PBE+D3(BJ) run on cubic LaAlO3 (Pm-3m) (remark: doubtful: it includes the strain energy of another functional's geometry) finished: formation energy per atom = -3.36 eV per atom [experimental value: LaAlO3 (R-3c): formation enthalpy -3.7185 eV/atom (298 K)]
WC run on CdMg3Se4 (Cm) finished: harmonic average of the effective mass of holes over crystal directions = 0.432 mₑ
HSE06 run on BiSbSe3, two-dimensional crystal, two layers, parallel, Se over Se (remark: doubtful: it includes the strain energy of another functional's geometry) finished: interlayer binding energy E_b of the two sheets = -0.040 J m-2
r²SCAN+D3(BJ) run on InBiPBr, two-dimensional crystal, two layers, turned 180°, Bi over Br (remark: doubtful) finished: D(E) averaged from about 0.2 eV below to about 0.2 eV above E_F = 0.199 states/eV per atom
PBEsol run on tetragonal Mg2ZnCdTe4 (P-4m2), 2 + 2 superlattice finished: formation energy per atom = -0.59 eV per atom
PBE run on triclinic Ga2Al2Se3S3 (P1), 2 + 2 superlattice finished: average electron effective mass = 0.24 mₑ
PET-OMAD-S (machine-learned potential) run on Pd2BiSn (P-6m2) finished: volume = 20.9 Å3/atom
MACE-MPA-0 (machine-learned potential) run on tetragonal AlInGaSb3 (P-4m2), 1 + 1 superlattice finished: Debye characteristic temperature from elastic data = 221.1 K
PBEsol run on monoclinic TiW2VC2 (Pm) (remark: doubtful: it includes the strain energy of another functional's geometry) finished: formation energy per atom = -0.42 eV per atom
r²SCAN+SOC run on ScGe2SbS5, two-dimensional crystal finished: computed minimum direct band gap = 0.759 eV
PBEsol run on orthorhombic In4AsPSb2 (P2221), 2 + 2 superlattice finished: P–neighbour distance averaged over the 4 closest atoms = 2.596 angstrom
HSE06@PBE run on ZnSnSe2 (Pm) finished: computed bandgap energy = 0.59 eV
PBE run on Mo6AlIr (P-4m2), 2 + 2 superlattice finished: formation energy per atom = -0.16 eV per atom
HSE06@PBE run on ordered In0.5Ga0.5S, two-dimensional crystal, two layers, turned 180°, S over a hollow (remark: doubtful) finished: electron affinity = 3.96 eV
PBE+D3(BJ) run on HfTe2, two-dimensional crystal finished: work function Φ = 4.70 eV
LDA run on NbS2, sheet, two layers, parallel, S over S finished: work function Φ = 5.64 eV
LAK run on tetragonal LaPd2Ge2 (I4/mmm) finished: D(E) averaged from about 0.4 eV below to about 0.4 eV above E_F = 0.510 states/eV per atom
MS2 run on GaS, two-dimensional crystal, two layers, turned 180°, S over Ga finished: computed minimum direct band gap = 2.707 eV
rev-vdW-DF2 run on Ti2Te2P, sheet finished: work function Φ = 5.13 eV
rev-vdW-DF2 run on GaSb, two-dimensional crystal finished: work function Φ = 4.49 eV
HSEsol run on SnS2, two-dimensional crystal, two layers, parallel, S over Sn finished: computed minimum direct band gap = 2.329 eV
PBE+D3(BJ) run on hexagonal NbMoSe2S2 (P-6m2), 2 + 2 superlattice (remark: doubtful) finished: D(E) averaged from about 0.4 eV below to about 0.4 eV above E_F = 0.425 states/eV per atom
SevenNet-l3i5 (machine-learned potential) run on Zn4TeSeS2 (Pm), 2 + 2 superlattice finished: G_Hill = 20.54 GPa, aggregate Young's modulus Y (VRH) = 55.05 GPa, Poisson's ratio (Hill) = 0.340, aggregate compressional wave velocity V_P = 4.236 km/s, polycrystalline transverse sound velocity = 2.086 km/s, Debye characteristic temperature from elastic data = 243.8 K
PBE run on rhombohedral Li2NbBiO6 (R32), 2 + 2 superlattice finished: harmonic average of the effective mass of holes over crystal directions = 4.690 mₑ
MACE-MPA-0 (machine-learned potential) run on 4H hexagonal Ag finished: volume = 18.0 Å3/atom [experimental value: volume 18.04 Å³/atom (diffraction)]
LDA run on trigonal CrFeN2 (P3m1) (remark: doubtful: it includes the strain energy of another functional's geometry) finished: formation energy per atom = -0.49 eV per atom
SevenNet-0 (machine-learned potential) run on HfTiCO (R3m) finished: C44 = 48.95 GPa, Poisson's ratio (Hill) = 0.353, aggregate compressional wave velocity V_P = 5.109 km/s, polycrystalline transverse sound velocity = 2.432 km/s, Debye characteristic temperature from elastic data = 363.6 K
PBEsol run on hexagonal LiCuF2 (P63/mmc) finished: density = 4.882 g/cm^3, average nearest-neighbour interatomic distance = 2.046 angstrom, length of lattice vector a = 2.799 angstrom, cell parameter along the c axis = 10.88 angstrom, Cu–neighbour distance averaged over the 6 closest atoms = 2.266 angstrom
PBEsol run on Eu2SeTe (P4/mmm) finished: magnetic moment = 3.48 μB per atom
r²SCAN run on TaSTe, two-dimensional crystal, two layers, turned 180°, S over Te (remark: doubtful) finished: work function Φ = 4.20 eV
r²SCAN+rVV10 run on Ga2SeS, sheet, two layers, parallel, S over a hollow (remark: doubtful) finished: electron affinity = 3.69 eV
PBEsol run on trigonal HfTiSi2C4 (P3m1), 2 + 2 superlattice finished: density = 5.574 g/cm^3, average nearest-neighbour interatomic distance = 1.950 angstrom, length of lattice vector a = 3.231 angstrom, cell parameter along the c axis = 21.79 angstrom, Ti–neighbour distance averaged over the 4 closest atoms = 2.022 angstrom, Hf–neighbour distance averaged over the 4 closest atoms = 2.119 angstrom